Compound  Space group  experiment  Method  Remark  Maximum zone-center phonon frequency (no LO-TO splitting) [cm-1]
barium monoxide (BaO)  No. 194  BaO (Fm-3m): highest zone-centre phonon 146 cm⁻¹ (infrared TO mode)  rev-vdW-DF2  without LO-TO splitting  274
CdRuNiPb  No. 216  -  DFT (r2SCAN)  without LO-TO splitting  173
Ga4AsBi3  No. 215  -  DFT (r2SCAN)  without LO-TO splitting  213
Ta2PtAl3  R-3m  -  hybrid DFT (HSE06)  without LO-TO splitting  548